Simulation summary

[DFT (PBEsol)] MgCr2Se4 (Fd-3m): Hill-averaged shear modulus G_H = 24.13 GPa, Young's modulus (Voigt–Reuss–Hill average) = 65.19 GPa, elastic constant C11 = 92.39 GPa, elastic constant C12 = 63.01 GPa, elastic constant C44 = 33.66 GPa, largest atomic spin magnetic moment = 2.806 μ_B
[PET-OMAD-S (machine-learned potential)] Pd2AuAgCu2Sn2 (Pm): Hill-averaged shear modulus G_H = 29.41 GPa, Young's modulus (Voigt–Reuss–Hill average) = 81.36 GPa, max. Γ phonon freq. (computed cell) = 194.2 cm^-1, ΔE_mix vs. Pm Pd3AgCu2Sn2 and Pm Au3AgCu2Sn2 = 2.403 meV per atom, ν (Hill average) = 0.384, longitudinal sound velocity v_l (polycrystalline) = 3.687 km s⁻¹
[MACE-MPA-0 (machine-learned potential)] InGa2Al2As5 (R3m): Hill-averaged shear modulus G_H = 28.96 GPa, Young's modulus (Voigt–Reuss–Hill average) = 75.85 GPa, elastic constant C11 = 114.0 GPa, elastic constant C12 = 46.39 GPa, elastic constant C13 = 37.68 GPa, elastic constant C33 = 126.5 GPa
[PET-OMAD-S+D3(BJ) (machine-learned potential)] ZrSnS2Se2 (Pm): Hill-averaged shear modulus G_H = 24.34 GPa, Young's modulus (Voigt–Reuss–Hill average) = 61.41 GPa, ν (Hill average) = 0.262
[DFT (PBEsol)] AlGaSb2 (P-4m2): Hill-averaged shear modulus G_H = 29.97 GPa, Young's modulus (Voigt–Reuss–Hill average) = 75.69 GPa, ΔE_mix vs. F-43m GaSb and F-43m AlSb = 4.151 meV per atom, ν (Hill average) = 0.263, longitudinal sound velocity v_l (polycrystalline) = 4.369 km s⁻¹, aggregate shear-wave velocity V_S = 2.479 km s⁻¹
[SevenNet-0 (machine-learned potential)] MgZnSi2O6 (R3): Hill-averaged shear modulus G_H = 87.60 GPa, Young's modulus (Voigt–Reuss–Hill average) = 225.8 GPa, max. Γ phonon freq. (computed cell) = 771.2 cm^-1, ΔE_mix vs. R-3 ZnSiO3 and R-3 MgSiO3 = -6.055 meV per atom, ν (Hill average) = 0.289, longitudinal sound velocity v_l (polycrystalline) = 8.221 km s⁻¹
[PET-OMat-S (machine-learned potential)] RuPdSi4 (R-3m): Hill-averaged shear modulus G_H = 17.35 GPa, Young's modulus (Voigt–Reuss–Hill average) = 50.08 GPa, elastic constant C11 = 168.0 GPa, elastic constant C12 = 136.3 GPa, elastic constant C13 = 132.6 GPa, elastic constant C33 = 179.1 GPa
[SevenNet-l3i5 (machine-learned potential)] PtZnGa2Al2 (R3m): Hill-averaged shear modulus G_H = 15.68 GPa, Young's modulus (Voigt–Reuss–Hill average) = 44.35 GPa
[MACE-MPA-0+D3(BJ) (machine-learned potential)] Hg2Al3InTe8 (C2): Hill-averaged shear modulus G_H = 16.14 GPa, Young's modulus (Voigt–Reuss–Hill average) = 41.74 GPa, max. Γ phonon freq. (computed cell) = 316.0 cm^-1, ΔE_mix vs. I-4 HgAl2Te4 and I-4 HgIn2Te4 = 2.826 meV per atom
[SevenNet-0 (machine-learned potential)] In5P3As2 (I-4m2): Hill-averaged shear modulus G_H = 24.55 GPa, Young's modulus (Voigt–Reuss–Hill average) = 63.72 GPa, elastic constant C11 = 89.99 GPa, elastic constant C12 = 33.49 GPa, elastic constant C13 = 38.43 GPa, elastic constant C33 = 73.36 GPa
[DFT (PBE)] antifluorite Mg2Ge (Fm-3m): Hill-averaged shear modulus G_H = 42.99 GPa, Young's modulus (Voigt–Reuss–Hill average) = 100.4 GPa, elastic constant C11 = 108.9 GPa, elastic constant C12 = 21.16 GPa, elastic constant C44 = 42.41 GPa, ν (Hill average) = 0.168 [experiment: shear modulus = 46.8 GPa (Voigt average from measured stiffnesses), C11 = 118 GPa (single crystal, 298 K, adiabatic), C12 = 23 GPa, C44 = 46.5 GPa (sound velocities)]
[PET-OMAD-S (machine-learned potential)] In2SbGa6Al3P12 (C2): Hill-averaged shear modulus G_H = 26.74 GPa, Young's modulus (Voigt–Reuss–Hill average) = 71.33 GPa, max. Γ phonon freq. (computed cell) = 415.5 cm^-1, ν (Hill average) = 0.334, longitudinal sound velocity v_l (polycrystalline) = 5.237 km s⁻¹, aggregate shear-wave velocity V_S = 2.616 km s⁻¹
[MACE-MPA-0 (machine-learned potential)] Pd3Ni (C2/c): Hill-averaged shear modulus G_H = 56.74 GPa, Young's modulus (Voigt–Reuss–Hill average) = 152.2 GPa, ν (Hill average) = 0.341, longitudinal sound velocity v_l (polycrystalline) = 4.649 km s⁻¹, aggregate shear-wave velocity V_S = 2.283 km s⁻¹, elastic-constant Debye temperature T_D = 313.6 K
[PET-MAD-S 1.6 (machine-learned potential)] Al2In3GaN6 (Cm): Hill-averaged shear modulus G_H = 85.46 GPa, Young's modulus (Voigt–Reuss–Hill average) = 219.6 GPa, max. Γ phonon freq. (computed cell) = 705.6 cm^-1, ΔE_mix vs. P31m Al5GaN6 and P31m In5GaN6 = 21.62 meV per atom, ν (Hill average) = 0.285, calculated Vickers hardness (empirical relation) = 12.90 GPa
[PET-OMat-S (machine-learned potential)] TaNiAl2 (I-4m2): Hill-averaged shear modulus G_H = 49.13 GPa, Young's modulus (Voigt–Reuss–Hill average) = 132.4 GPa, elastic constant C11 = 201.9 GPa, elastic constant C12 = 153.7 GPa, elastic constant C13 = 100.1 GPa, elastic constant C33 = 202.0 GPa
[MACE-MPA-0 (machine-learned potential)] Ga2Sc3AlB2N8 (C2) (remark: doubtful: it relaxed to a cell whose proportions differ from the given one's by over 8%): Hill-averaged shear modulus G_H = 67.90 GPa, Young's modulus (Voigt–Reuss–Hill average) = 180.1 GPa, max. Γ phonon freq. (computed cell) = 714.7 cm^-1, ΔE_mix vs. Aem2 GaAl2BN4 and Aem2 GaSc2BN4 = 114.9 meV per atom, ν (Hill average) = 0.326, longitudinal sound velocity v_l (polycrystalline) = 7.895 km s⁻¹
[PET-MAD-S 1.6 (machine-learned potential)] La4MgZn3 (Im-3m): Hill-averaged shear modulus G_H = 14.17 GPa, Young's modulus (Voigt–Reuss–Hill average) = 37.92 GPa, max. Γ phonon freq. (computed cell) = 217.7 cm^-1, ΔE_mix vs. Pm-3m LaZn and Pm-3m LaMg = 31.21 meV per atom, ν (Hill average) = 0.338, longitudinal sound velocity v_l (polycrystalline) = 3.143 km s⁻¹
[PET-OMat-S (machine-learned potential)] Pd2IrNiSi8 (P2/m) (remark: doubtful: it relaxed to a cell whose proportions differ from the given one's by over 8%): Hill-averaged shear modulus G_H = 28.57 GPa, Young's modulus (Voigt–Reuss–Hill average) = 80.16 GPa, max. Γ phonon freq. (computed cell) = 390.6 cm^-1, ν (Hill average) = 0.403, longitudinal sound velocity v_l (polycrystalline) = 5.320 km s⁻¹, aggregate shear-wave velocity V_S = 2.145 km s⁻¹
[PET-OMAD-S (machine-learned potential)] CsK3Pd2Cl8 (Fmmm): Hill-averaged shear modulus G_H = 7.40 GPa, Young's modulus (Voigt–Reuss–Hill average) = 18.59 GPa, max. Γ phonon freq. (computed cell) = 331.0 cm^-1, ΔE_mix vs. P4/mmm Cs2PdCl4 and P4/mmm K2PdCl4 = 5.645 meV per atom, ν (Hill average) = 0.255, longitudinal sound velocity v_l (polycrystalline) = 2.785 km s⁻¹
[PET-OMat-S (machine-learned potential)] In6N5P (P3m1): Hill-averaged shear modulus G_H = 42.22 GPa, Young's modulus (Voigt–Reuss–Hill average) = 111.4 GPa, elastic constant C11 = 160.2 GPa, elastic constant C12 = 76.64 GPa, elastic constant C13 = 66.47 GPa, elastic constant C33 = 183.4 GPa
[EAM (force field)] FePtNi (P3m1): Hill-averaged shear modulus G_H = 47.58 GPa, Young's modulus (Voigt–Reuss–Hill average) = 130.6 GPa, elastic constant C11 = 272.3 GPa, elastic constant C12 = 147.0 GPa, elastic constant C13 = 108.9 GPa, elastic constant C33 = 260.9 GPa
[DFT (PBEsol)] Ga3Al3P4Sb2 (Pmm2): Hill-averaged shear modulus G_H = 41.24 GPa, Young's modulus (Voigt–Reuss–Hill average) = 104.0 GPa, ν (Hill average) = 0.261, calculated Vickers hardness (empirical relation) = 6.227 GPa
[r2SCAN meta-GGA] AlN (F-43m): Hill-averaged shear modulus G_H = 132.2 GPa, Young's modulus (Voigt–Reuss–Hill average) = 327.9 GPa, elastic constant C11 = 307.8 GPa, elastic constant C12 = 161.6 GPa, elastic constant C44 = 196.5 GPa, ν (Hill average) = 0.240 [experiment: AlN (P63mc): shear modulus = 127 GPa (typical polycrystalline ceramic, density 3.23 g/cm3), Young's modulus = 320 GPa (ceramic, hot isostatically pressed), Poisson's ratio = 0.237 (ceramic, sintered, 4-6 um grains, 1-2% voids)]
[DFT (PBEsol)] Sc4Al3Ru (Im-3m): Hill-averaged shear modulus G_H = 59.00 GPa, Young's modulus (Voigt–Reuss–Hill average) = 148.0 GPa, max. Γ phonon freq. (computed cell) = 378.8 cm^-1, ΔE_mix vs. Pm-3m ScRu and Pm-3m ScAl = -26.93 meV per atom, ν (Hill average) = 0.254, longitudinal sound velocity v_l (polycrystalline) = 6.549 km s⁻¹